{"formula": "tetragonal Ba₆Bi₃O₂", "sg": "I4/mmm, tetragonal", "xc": "r2SCAN meta-GGA", "density of states within about 0.4 eV of the Fermi level [states/eV per atom]": 0.688, "shear modulus (Hill average) [GPa]": 14.06, "Young's modulus (Hill average) [GPa]": 36.83, "elastic constant C11 [GPa]": 45.59, "elastic constant C12 [GPa]": 30.12, "elastic constant C13 [GPa]": 20.85}
{"formula": "Ru6Al", "sg": "R-3", "case": "on the lattice of Cu6Al", "xc": "r2SCAN meta-GGA", "density of states within about 0.2 eV of the Fermi level [states/eV per atom]": 0.956}
{"formula": "tetragonal Ti₄O₅", "sg": "I4/m, tetragonal", "case": "-1% biaxial strain in the (001) plane", "xc": "HSE12s", "theoretical band gap [eV]": 0.00}
{"formula": "tetragonal Ta₂Se", "sg": "P4/nmm, tetragonal", "case": "-1% biaxial strain in the (001) plane", "xc": "BEEF-vdW", "volume [Å³/atom]": 19.6, "expt.": "unstrained Ta2Se (P4/nmm): volume 18.67 Å³/atom (diffraction)"}
{"formula": "monoclinic Li₂CdSiS₂Se₂", "sg": "Cc, monoclinic", "case": "-0.75% biaxial strain in the (001) plane", "xc": "r2SCAN meta-GGA", "lattice constant a [Å]": 11.15, "lattice constant b [Å]": 7.878, "lattice constant c [Å]": 7.975, "density [g/cm³]": 3.568, "mean distance to the nearest neighbour [Å]": 2.291, "shortest distance from Li to its first shell of neighbours [Å]": 2.366}
{"formula": "orthorhombic Ca₃GdNP₂", "sg": "Immm, orthorhombic", "xc": "MACE-MPA-0 (machine-learned potential)", "volume [Å³/atom]": 22.7}
{"formula": "monoclinic SeTe", "sg": "C2/m, monoclinic", "case": "+2% biaxial strain in the (001) plane, other dimensions held", "xc": "HSE06+D3(BJ)", "density of states within about 0.2 eV of the Fermi level [states/eV per atom]": 0.238, "mean Fermi velocity [10⁵ m/s]": 9.120}
{"formula": "orthorhombic In₂BSbAs₂", "sg": "Imm2, orthorhombic", "case": "-1% uniaxial strain along [100]", "xc": "PET-MAD-S 1.6 (machine-learned potential)", "volume [Å³/atom]": 24.5}
{"formula": "monoclinic Si₅Te₆", "sg": "C2/m, monoclinic", "xc": "r²SCAN-L", "remark": "doubtful: it includes the strain energy of another functional's geometry", "energy of formation [eV/atom]": 0.21}
{"formula": "tetragonal CoPt₂Ni₃Si₆", "sg": "P4mm, tetragonal", "case": "+1% uniaxial strain along [110]", "xc": "r2SCAN meta-GGA", "lattice constant a [Å]": 3.261, "lattice constant c [Å]": 14.20, "density [g/cm³]": 8.730, "mean distance to the nearest neighbour [Å]": 2.317, "shortest distance from Co to its first shell of neighbours [Å]": 2.218, "longest distance from Co to its first shell of neighbours [Å]": 2.458}
{"formula": "tetragonal NbCr₄Mo₅", "sg": "P4/mmm, tetragonal", "xc": "DFT (PBEsol)", "volume [Å³/atom]": 13.9}
{"formula": "RhAs", "sg": "Pnma", "case": "-1.6% uniaxial strain along [001]", "xc": "PBEsol+DMFT", "largest lasting moment of a d shell in the paramagnet [μB]": 0.056, "largest instantaneous moment of a d shell [μB]": 1.192, "mass enhancement of the quasiparticles": 1.086}
{"formula": "trigonal PdAg₂Cu₃Sn₆", "sg": "P3m1, trigonal", "case": "+2% uniaxial strain along [0001]", "xc": "r2SCAN meta-GGA", "lattice constant a [Å]": 4.166, "lattice constant c [Å]": 16.39, "density [g/cm³]": 8.255, "mean distance to the nearest neighbour [Å]": 2.679, "shortest distance from Pd to its first shell of neighbours [Å]": 2.672, "longest distance from Pd to its first shell of neighbours [Å]": 2.884}
{"formula": "VHfSe3Te", "sg": "Pm", "xc": "rev-vdW-DF2", "volume [Å³/atom]": 23.6}
{"formula": "tetragonal K₄Cd₄As₂BiSb", "sg": "I4mm, tetragonal", "case": "-1.2% biaxial strain in the (110) plane", "xc": "AM05", "remark": "doubtful: the gap is so narrow that the bands may be crossed or inverted", "theoretical band gap [eV]": 0.09}
{"formula": "tetragonal IrCoAl₂", "sg": "P4/mmm, tetragonal", "xc": "WC", "density of states within about 0.2 eV of the Fermi level [states/eV per atom]": 0.320, "mean Fermi velocity [10⁵ m/s]": 3.899, "spin polarisation near the Fermi level [%]": 14.77, "largest spin moment on one atom [μB]": 0.258}
{"formula": "orthorhombic Ti₄MoGeSi₂", "sg": "Imm2, orthorhombic", "case": "-2.4% biaxial strain in the (001) plane", "xc": "r2SCAN meta-GGA", "density of states within about 0.2 eV of the Fermi level [states/eV per atom]": 0.597, "energy relative to the unstrained cell [meV/atom]": 10.46, "mean in-plane stress, positive in tension [GPa]": -4.726}
{"formula": "monoclinic Co₂NiCu", "sg": "P2₁/m, monoclinic", "case": "+3% uniaxial strain along [100], other dimensions held", "xc": "DFT (PBEsol)", "density of states within about 0.2 eV of the Fermi level [states/eV per atom]": 1.087, "spin polarisation near the Fermi level [%]": -68.86, "largest spin moment on one atom [μB]": 1.695, "energy relative to the unstrained cell [meV/atom]": 10.46, "uniaxial stress, positive in tension [GPa]": 9.880}
{"formula": "hexagonal Ti₂PSb", "sg": "P6₃/mmc, hexagonal", "xc": "MVS", "reflectance at 589 nm [%]": 42.93, "refractive index at 589 nm": 2.984, "extinction coefficient at 589 nm": 2.245, "refractive index at 193 nm": 1.903, "extinction coefficient at 193 nm": 1.948}
{"formula": "trigonal Fe₉Al₂Zn", "sg": "P3̄m1, trigonal", "xc": "r2SCAN meta-GGA", "net moment [μB/atom]": 1.85}
{"formula": "monoclinic Ba₂SrTi₃O₉", "sg": "Cm, monoclinic", "xc": "WC", "theoretical smallest direct gap [eV]": 2.351}
{"formula": "PuF3", "sg": "P63/mmc", "xc": "DFT (PBEsol)", "energy of formation [eV/atom]": -3.68, "expt.": "PuF3 (hexagonal, P-3c1): formation enthalpy -375 kcal/mol, or -4.07 eV/atom"}
{"formula": "monoclinic Fe₅Sn", "sg": "C2/m, monoclinic", "case": "no spin", "xc": "r2SCAN meta-GGA", "density of states within about 0.2 eV of the Fermi level [states/eV per atom]": 1.482, "energy relative to the ferromagnetic start [meV per Fe atom]": 903.3}
{"formula": "orthorhombic Ca₃LaTe₄", "sg": "Cmmm, orthorhombic", "xc": "PET-OMAD-S (machine-learned potential)", "shear modulus (Hill average) [GPa]": 21.85, "Young's modulus (Hill average) [GPa]": 55.78, "Poisson's ratio (Hill average)": 0.276, "longitudinal speed of sound in a polycrystal [km/s]": 3.736, "transverse speed of sound in a polycrystal [km/s]": 2.077, "elastic Debye temperature [K]": 218.0}